DFT results

Al₃As₂Sb (space group I-4m2), +1% biaxial strain in the (001) plane
functional: GGA-PBE
remark: doubtful
static dielectric constant ε_0: 12.7

rock-salt MgS (space group Fm-3m)
functional: GGA-PBEsol
static dielectric constant ε_0: 14.8
experimental value: static permittivity = 11 (rock salt)

LuF₃ (space group P-3m1)
functional: GGA-PBEsol
static dielectric constant ε_0: 10.0
experimental value: LuF3 (Pnma): static permittivity = 9.629 (along b, 295 K, polarized infrared reflectance)

orthorhombic CaCl₂ (space group Pnnm), -1% biaxial strain in the (100) plane
functional: GGA-PBEsol
static dielectric constant ε_0: 7.2
experimental value: unstrained CaCl2 (deformed rutile, Pnnm): static permittivity = 10.5

Sc₂GaAlO₆ (space group R3)
functional: GGA-PBEsol
static dielectric constant ε_0: 16.4

orthorhombic perovskite BaTiO₃, -1% biaxial strain in the (010) plane
functional: GGA-PBEsol
static dielectric constant ε_0: 114.4
experimental value: unstrained BaTiO3 (orthorhombic perovskite, Amm2): static permittivity = 800 (213 to 268 K, approximate, below 100 MHz)

NaLi3H4 (space group Pmmm), +0.75% biaxial strain in the (100) plane
functional: GGA-PBE
static dielectric constant ε_0: 40.2

TiSiC₂ (space group P3m1), -1% uniaxial strain along [0001]
functional: GGA-PBEsol
remark: doubtful
static dielectric constant ε_0: 23.1

carobbiite (KF), +1.5% uniaxial strain along [111], other dimensions held
functional: GGA-PBEsol
static dielectric constant ε_0: 6.3
experimental value: unstrained KF (Fm-3m): static permittivity = 5.11 (4.2 K)

Zn₃S₂Se (space group P3m1)
functional: GGA-PBEsol
static dielectric constant ε_0: 9.5

Sr₂ZrTiO₆ (space group P4mm)
functional: GGA-PBEsol
static dielectric constant ε_0: 60.2

double perovskite Ba₂MgWO₆ (space group Fm-3m)
functional: GGA-PBEsol
static dielectric constant ε_0: 21.4
experimental value: static permittivity = 19 (complex perovskite, at microwave frequency)

KLaTe₂ (space group R-3m), -3% uniaxial strain along [1-100]
functional: GGA-PBEsol
static dielectric constant ε_0: 13.1

alpha-PbO2-type GeO₂ (space group Pbcn)
functional: GGA-PBEsol
static dielectric constant ε_0: 14.1
experimental value: GeO2 (P42/mnm): static permittivity = 14.5 (single crystal, in the basal plane, infrared reflectance)

γ-Si₃N₄
functional: GGA-PBEsol
static dielectric constant ε_0: 12.4
experimental value: Si3N4 (α, P31c): static permittivity = 7.68 (CVD, at 35 GHz, density 3.15 g/cm3)

rhombohedral Al4C3 (space group R-3m), +3% biaxial strain in the (0001) plane, other dimensions held
functional: GGA-PBEsol
static dielectric constant ε_0: 20.1

HfO2 (space group P42/nmc)
functional: GGA-PBE
static dielectric constant ε_0: 136.6
experimental value: HfO2 (phase not stated): static permittivity = 25 (bulk value)

KBe₂BO₃F₂ (space group R-3c)
functional: GGA-PBEsol
static dielectric constant ε_0: 5.7

LaAlO3 (space group Imma), +2.25% shear strain between [100] and [010]
functional: GGA-PBEsol
static dielectric constant ε_0: 25.9
experimental value: unstrained LaAlO3 (phase not stated): static permittivity = 24.2 (77 K, microwave)

MgZnO₂ (space group P3m1), +1% biaxial strain in the (0001) plane
functional: GGA-PBE
static dielectric constant ε_0: 8.1

Mg₄SSe₃ (space group P-6m2)
functional: GGA-PBEsol
static dielectric constant ε_0: 13.9

ScAl₃N₄ (space group Pm-3m), at 4 GPa
functional: PW91
static dielectric constant ε_0: 35.2
experimental value: Sc0.25Al0.75N (alloy, wurtzite, P63mc): static permittivity = 22 (film, along c, 300 K, capacitance-voltage)

Sc₃InN₄ (space group Pmmm), +3% shear strain between [100] and [010]
functional: GGA-PBE
remark: doubtful
static dielectric constant ε_0: 58.7

Mo₂Se₃Te (space group P3m1), -1.6% biaxial strain in the (0001) plane
functional: PBE+D3(BJ)
remark: doubtful
static dielectric constant ε_0: 16.6

Ba₂ZrSnO₆ (space group P4/mmm)
functional: GGA-PBEsol
static dielectric constant ε_0: 34.0

ZnAl6SiN8 (space group Pm), +0.75% biaxial strain in the (010) plane
functional: GGA-PBE
static dielectric constant ε_0: 9.3

15R-SiC, +1% biaxial strain in the (0001) plane, other dimensions held
functional: r²SCAN
static dielectric constant ε_0: 10.0
experimental value: unstrained SiC (15R, R3m): static permittivity = 9.7 (in the basal plane)

B4 ZnO, -0.5% uniaxial strain along [0001]
functional: GGA-PBE
remark: doubtful
static dielectric constant ε_0: 11.0
experimental value: unstrained ZnO (hexagonal, P63mc): static permittivity = 8.2

HfZr₃O₈ (space group P-42m)
functional: GGA-PBEsol
static dielectric constant ε_0: 54.1

CsRbI₂ (space group P-3m1), on the lattice of CsRbBr2
functional: GGA-PBEsol
static dielectric constant ε_0: 4.6

rock-salt CaS (space group Fm-3m)
functional: GGA-PBEsol
static dielectric constant ε_0: 11.6
experimental value: static permittivity = 9.3

HfZrO₄ (space group I-4m2)
functional: GGA-PBEsol
static dielectric constant ε_0: 14.1
experimental value: Hf0.5Zr0.5O2 (ferroelectric orthorhombic, Pca21): static permittivity = 40 (film, 10 nm, C-V measurement)